DFT results

Crystal & Space group & Case & Method & Remark & Result & expt. \\
\hline
Fe3Ni7 & C2/m & under biaxial strain of +3% in the (001) plane & r2SCAN meta-GGA & - & magnetic moment 1.44 μB/atom & unstrained Fe0.3Ni0.7 (alloy, Fm-3m): saturation moment per atom = 1.26 μB (magnetisation) \\
Mg2GeO4 & Fd-3m & under 5 GPa & GGA-PBEsol & - & calculated band gap 3.45 eV & Mg2GeO4 (spinel, Fd-3m): optical gap = 5.1 eV (film, spectroscopic ellipsometry) \\
β-Mo2N & - & - & DFT-LDA & - & formation energy -0.55 eV/atom & formation enthalpy = -81.9 kJ/mol (at 298 K, by combustion calorimetry) \\
Mg2ZrSnN4 & P2/m & - & rVV10 & - & calculated band gap 1.48 eV & - \\
WRuCu & I4mm & lattice fixed to that of NbRuCu & HSE06 hybrid DFT & - & calculated band gap 0.00 eV & - \\
C4H12Br4FeAs & F-43m & under 3 GPa & HSE06+D3 & - & lattice constant a 10.39 Å; density 3.022 g/cm³; mean distance to the nearest neighbour 1.402 Å; shortest distance from H to its first shell of neighbours 1.086 Å; longest distance from H to its first shell of neighbours 1.086 Å; change in volume -19.49 % & - \\
La4PtPS2 & P2/m & - & HSE06 hybrid DFT & - & formation energy -1.90 eV/atom & - \\
Rb4CdAs2 & R-3m & - & r2SCAN meta-GGA & - & elastic constant C13 6.84 GPa; elastic constant C33 33.69 GPa; elastic constant C44 3.99 GPa; Poisson's ratio (Hill average) 0.303; longitudinal speed of sound in a polycrystal 2.624 km/s; transverse speed of sound in a polycrystal 1.395 km/s & - \\
Ni3Sn2Sb & P4/mmm & - & HSE06 hybrid DFT & doubtful: it includes the strain energy of another functional's geometry & formation energy 0.00 eV/atom & - \\
ordered In0.8Ga0.2P0.6As0.4 & Cm & - & GW (G₀W₀@r2SCAN) & - & calculated smallest direct gap 1.161 eV & - \\
CsSrP & P4/nmm & lattice fixed to that of CsCaP & B3LYP & - & calculated smallest direct gap 2.596 eV & - \\
ordered FeTe0.5Se0.5S & Pm & - & r2SCAN meta-GGA & - & lattice constant a 4.831 Å; lattice constant b 3.564 Å; lattice constant c 5.737 Å; density 6.450 g/cm³; mean distance to the nearest neighbour 2.312 Å; β of the conventional cell 94.78 ° & - \\